Computed values

Calculations on B2Hf3N (P-3m1, no. 164) (-1.2% uniaxial strain along [0001]) with DFT-r2SCAN yield a lattice constant a of 3.323 Å, a lattice constant c of 8.177 Å, a density of 12.13 g/cm³, a mean distance to the nearest neighbour of 2.342 Å, a shortest distance from B to its first shell of neighbours of 2.367 Å and a longest distance from B to its first shell of neighbours of 2.376 Å.
Calculations on Ga3In3P2Sb4 (Cm) (-3% biaxial strain in the (001) plane) with DFT-PBEsol yield a lattice constant a of 7.194 Å, a lattice constant b of 12.56 Å, a lattice constant c of 7.585 Å, a density of 5.623 g/cm³, a mean distance to the nearest neighbour of 2.500 Å and a shortest distance from P to its first shell of neighbours of 2.384 Å.
Calculations on wurtzite-stannite Ag2HgSe4Sn (+1% uniaxial strain along [010]) with DFT-r2SCAN yield a lattice constant a of 8.433 Å, a lattice constant b of 7.574 Å, a lattice constant c of 7.084 Å, a density of 6.245 g/cm³, a mean distance to the nearest neighbour of 2.591 Å and a shortest distance from Ag to its first shell of neighbours of 2.631 Å. When Ag2HgSe4Sn (Pmn21) is measured, a = 8.461, b = 7.34, c = 6.99 Å (diffraction, on the paper's own axes). When unstrained Ag2HgSe4Sn (orthorhombic, Pmn21) is measured, the density is 6.523 g/cm³ (calculated from X-ray cell).
With DFT-r2SCAN, we obtain for AsBa2BiCu2 (P-6m2, no. 187) a lattice constant a of 9.060 Å, a lattice constant c of 9.448 Å, a density of 6.781 g/cm³, a mean distance to the nearest neighbour of 2.840 Å, a shortest distance from Cu to its first shell of neighbours of 2.430 Å and a longest distance from Cu to its first shell of neighbours of 2.770 Å.
Calculations on CdKS4SnTl (I222, no. 23) with DFT-HSE06 yield a lattice constant a of 6.794 Å, a lattice constant b of 7.885 Å, a lattice constant c of 7.889 Å, a density of 4.737 g/cm³ and a mean distance to the nearest neighbour of 2.663 Å.
With DFT-r2SCAN, we obtain for As2In5Sb3 (Imm2, no. 44) a lattice constant a of 4.511 Å, a lattice constant b of 22.54 Å, a lattice constant c of 6.373 Å, a density of 5.582 g/cm³ and a mean distance to the nearest neighbour of 2.709 Å.
Calculations on LaZn2 (Imma, no. 74) (+1.5% biaxial strain in the (010) plane) with DFT-PBEsol yield a lattice constant a of 4.674 Å, a lattice constant b of 7.421 Å, a lattice constant c of 7.392 Å, a density of 6.986 g/cm³, a mean distance to the nearest neighbour of 2.770 Å and a shortest distance from Zn to its first shell of neighbours of 2.596 Å. As measured, LaZn2 (Imma) has a = 4.677, b = 7.615, c = 7.749 Å (diffraction, on the paper's own axes).
Calculations on Zr3Bi2Sb (Cmcm) (-3% uniaxial strain along [010]) with DFT-r2SCAN yield a lattice constant a of 3.898 Å, a lattice constant b of 10.40 Å, a lattice constant c of 14.45 Å, a density of 9.228 g/cm³, a mean distance to the nearest neighbour of 2.926 Å and a shortest distance from Bi to its first shell of neighbours of 2.899 Å.
Calculations on B2 RuTa (at 1.5 GPa) with DFT-r2SCAN yield a lattice constant a of 3.153 Å, a density of 14.94 g/cm³, a mean distance to the nearest neighbour of 2.731 Å, a shortest distance from Ta to its first shell of neighbours of 2.731 Å, a longest distance from Ta to its first shell of neighbours of 2.731 Å and a change in volume of -0.550 %. When RuTa (L1_0, P4/mmm) at ambient pressure is measured, the density is 14.83 g/cm³. When RuTa (Pm-3m) at ambient pressure is measured, a = 3.187 Å (diffraction).
With DFT-PBEsol, we obtain for BaSrZr2O6 (R3m) (at 15 GPa) a lattice constant a of 5.728 Å, a lattice constant c of 14.03 Å, a density of 6.290 g/cm³ and a change in volume of -7.626 %.
Calculations on Ti2TaIr (Ama2) with DFT-r2SCAN yield a lattice constant a of 5.051 Å, a lattice constant b of 7.144 Å, a lattice constant c of 7.118 Å, a density of 12.13 g/cm³ and a mean distance to the nearest neighbour of 2.590 Å.
With DFT-r2SCAN, we obtain for HfSe8Ti3 (C2/m, no. 12) (+0.75% biaxial strain in the (001) plane) a lattice constant a of 11.68 Å, a lattice constant b of 7.321 Å, a lattice constant c of 6.439 Å, a density of 5.755 g/cm³, a mean distance to the nearest neighbour of 2.528 Å and a shortest distance from Se to its first shell of neighbours of 2.517 Å.